PBEsol predicts that Cs2LiBiBr6 (P4/mmm) has a formation energy from the elements of -1.44 eV per atom. rSCAN gives magnesium oxide (P4_2/mnm, No. 136) a mean atomic volume of 12.3 Å³/atom. Measurements on MgO (Fm-3m) find a volume of 9.34 Å³/atom (296 K, diffraction). PBE predicts that Al2AsSb (P-4m2, No. 115) has a Voigt–Reuss–Hill shear modulus of 33.84 GPa, an aggregate Young's modulus Y (VRH) of 84.76 GPa, an elastic stiffness coefficient c11 of 108.6 GPa, an elastic stiffness coefficient c12 of 21.61 GPa and an elastic stiffness coefficient c13 of 41.28 GPa. rev-vdW-DF2 gives WMoO4 (P-6m2) an elastic stiffness coefficient c13 of 11.57 GPa, an elastic stiffness coefficient c33 of 54.21 GPa, an elastic stiffness coefficient c44 of 10.48 GPa and a ν_VRH of 0.267. PBEsol predicts that AsS3Tl3 (R3m, No. 160) (under 1 GPa pressure) has a volume change of -3.578 %. PET-MAD-S 1.6 (machine-learned potential) gives BrClI4Rb2Sn (I4mm, No. 107) a mean atomic volume of 39.6 Å³/atom. PBEsol predicts that rock-salt VN (Fm-3m) has a DOS near EF (about ±0.2 eV) of 0.853 states/eV per atom and a mean magnitude of the group velocity on the Fermi surface of 4.432 10⁵ m/s. LDA gives Be12V (I4/mmm, No. 139) (-1% biaxial strain parallel to (001)) a net magnetization of 0.00 μB/atom. RPBE+D3 predicts that AlAsBN (R3m, No. 160) (-0.75% biaxial strain parallel to (10-10)) has a calculated direct band gap of 0.705 eV. PBEsol gives NiSi2VZr (I-4m2, No. 119) a DOS near EF (about ±0.2 eV) of 1.020 states/eV per atom, a spin polarization near EF of -10.34 % and a highest spin moment of any atom of 0.289 Bohr magnetons. PBE gives Cd2MnO4 (Fmmm) (on the lattice of Pb2MnO4) a highest spin moment of any atom of 2.730 Bohr magnetons. HSE06 gives CaCdS3Zn (P3m1, No. 156) (+1% biaxial strain parallel to (0001)) a calculated VBM–CBM gap of 2.39 eV.